Calculated properties

formula & symmetry & case & expt. & functional & remark & result \\
\hline
Al$_2$GaBAs$_4$ & Cm, No. 8 & - & - & r2SCAN & - & directional harmonic mean hole mass ⟨1/m$_h$*⟩⁻¹ 0.238 m_0 \\
In2Al2N3As & Cm & -1.2% uniaxial strain along [010] & - & PBEsol & - & calculated bandgap energy 0.00 eV \\
CuAg$_5$Ge$_2$ & Pmm2, No. 25 & - & - & PBEsol & - & volumetric mass density 9.654 g/cm³; mean NN distance 2.777 Å; unit-cell edge length a 4.583 Å; b-axis length 5.695 Å; c-axis length 4.930 Å; ⟨d⟩ from the Ge site to its 12 NNs 2.831 Å \\
YMn2O4 & I41/a & - & - & SevenNet-l3i5 (machine-learned potential) & not the ground state & average volume per atom 11.7 Å^3/atom \\
SnGe2SiO8 & C2 & - & - & PBEsol & - & ε$_s$ 5.8 \\
W$_7$TaN$_8$ & Fmm2, No. 42 & - & - & PET-OMat-S (machine-learned potential) & - & average volume per atom 10.4 Å^3/atom \\
rock-salt lead telluride & - & - & volume = 33.73 Å³/atom (diffraction) & RPBE & - & average volume per atom 36.5 Å^3/atom \\
AgGaTe2 & I-42d & - & bulk modulus = 41.2 GPa (by x-ray diffraction under pressure, on a powder) & r2SCAN & - & bulk modulus K 47 GPa \\
2H delafossite copper aluminum oxide & - & +2% biaxial strain parallel to (0001), zero out-of-plane strain & - & PBEsol & - & mean NN distance 1.880 Å; minimum first-shell coordination distance d$_{min}$ of Cu 1.863 Å; longest Cu bond length in the first coordination shell 1.863 Å \\
Pb$_2$Ag$_5$O$_6$ & P-31m, No. 162 & sheared by +6.75% between the [0001] and [11-20] axes & - & PBE & - & electronic density of states near the Fermi level (within about 0.4 eV) 0.103 states/eV per atom \\
NiCoSi$_2$ & P4/mmm, No. 123 & - & - & PBE & without LO-TO splitting & highest optical phonon frequency at Γ 372 1/cm \\
beta-gallium selenide & - & - & band gap = 2.0 eV & r2SCAN+rVV10 & - & calculated bandgap energy 1.27 eV \\
ZnMg$_2$O$_3$ & C2/m, No. 12 & ordered C2/m structure with 50% unlike-atom pairs & - & HSE06@PBE & - & calculated bandgap energy 4.54 eV \\
Pt$_4$BC & I4/mmm, No. 139 & - & - & PBEsol & - & formation energy from the elements 0.45 eV per atom \\
lead zirconate (PbZrO$_3$) & Pm-3m, No. 221 & - & - & PBEsol & - & calculated bandgap energy 2.38 eV \\
Sn$_2$Ni$_2$Cu$_3$Ag & Pm, No. 6 & - & - & r2SCAN & - & electronic density of states near the Fermi level (within about 0.2 eV) 0.410 states/eV per atom \\